HSE06 run on CaAgP (P63/mmc) finished: theoretical band gap = 0.86 eV
B3PW91 run on wurtzite beryllium oxide (P63mc), uniaxial strain ∥ [0001]: -2.25%, transverse dimensions constant finished: theoretical band gap = 10.01 eV; vs lab value: unstrained BeO (P63mc): band gap = 10.6 eV
HSE06 run on LiCa4P3N6 (Im-3m) finished: theoretical band gap = 0.00 eV
GW (G0W0@r2SCAN) run on ordered InAl0.5Ga0.5Se3 (P1) finished: theoretical band gap = 2.27 eV
LDA run on TiSiC2 (P-4m2) finished: theoretical band gap = 0.30 eV
QSGW run on 4H-silicon carbide (P63mc) finished: theoretical band gap = 3.48 eV; vs lab value: band gap = 3.2 eV (4H, 298 K)
LDA run on ordered Na0.5Li0.5Se (P-6m2) finished: theoretical band gap = 0.00 eV
TASK run on Al2SSe2 (I41md), at the lattice parameters of Ga2SSe2 finished: theoretical band gap = 4.13 eV
PBEsol+DMFT run on Pd2AgGa (P4/mmm) finished: theoretical band gap = 0.00 eV
HSE06 run on EuIrCuZn (R3m) finished: theoretical band gap = 0.00 eV
PBEsol run on Al3PSb2 (P3m1), uniaxial strain ∥ [0001]: +1.6%, transverse dimensions constant finished: theoretical band gap = 0.19 eV
GW (G0W0@r2SCAN) run on Rb2AuH5 (I4mm), (001) in-plane biaxial strain of +1.2% finished: theoretical band gap = 3.78 eV
HSE06 run on LiAgZn2 (Fm-3m) finished: theoretical band gap = 0.00 eV
LC-ωPBE run on K2YCoO4 (Pm) finished: theoretical band gap = 9.17 eV
LDA run on Sr2AuN (R-3m) finished: theoretical band gap = 0.41 eV
HSE06 run on MgLuNO (P4/mmm), at the lattice parameters of MgScNO finished: theoretical band gap = 1.58 eV
r2SCAN+D3(BJ)-ATM run on potassium hexaiodotellurate (K2TeI6) (Fm-3m) finished: theoretical band gap = 1.42 eV; vs lab value: K2TeI6 (P21/c): optical gap = 1.38 eV (optical)
r2SCAN run on Ba2MgB2O6 (R-3m) finished: theoretical band gap = 5.59 eV
r2SCAN run on BaCaCdAs2 (Cmc21) finished: theoretical band gap = 1.11 eV
HSE06 run on Ta2ZrSi2C5 (P3m1) finished: theoretical band gap = 0.00 eV
DD-RSH-CAM run on Al4PSb3 (I-42m) finished: theoretical band gap = 1.65 eV
HSE12s run on ZnIn4As4S (R3m) finished: theoretical band gap = 0.59 eV
PBE0+SOC run on ordered In0.25Ga0.5Al0.25Sb0.5As0.5 (Cm) finished: theoretical band gap = 1.33 eV
HSE03+SOC run on PdNiGeSi (Pmn21) finished: theoretical band gap = 0.00 eV
DD-RSH-CAM run on ordered AlP0.5Sb0.5 (I-42d) finished: theoretical band gap = 1.85 eV
MN12-SX run on TaCr2 (Fd-3m), uniaxial strain ε = +1% along [111] finished: theoretical band gap = 0.00 eV
HSE06 run on SrAuLiSi2 (I-4m2) finished: theoretical band gap = 0.00 eV
BEEF-vdW run on ordered MoS1.25Se0.75 (Pm) (remark: doubtful: it relaxed to a cell whose proportions differ from the given one's by over 8%) finished: theoretical band gap = 0.00 eV
r2SCAN run on PtNi3Ge2 (P4mm) finished: theoretical band gap = 0.00 eV
r2SCAN+D4 run on SbAsN6 (R3), uniaxial strain ε = +1.5% along [11-20] finished: theoretical band gap = 1.11 eV
GW (G0W0@r2SCAN) run on strontium stannate (SrSnO3) (C2/m) finished: theoretical band gap = 4.10 eV; vs lab value: SrSnO3 (orthorhombic perovskite, Pnma): band gap = 4.27 eV (indirect)
HISS run on BaCa2LaNi (P4/mmm) finished: theoretical band gap = 0.00 eV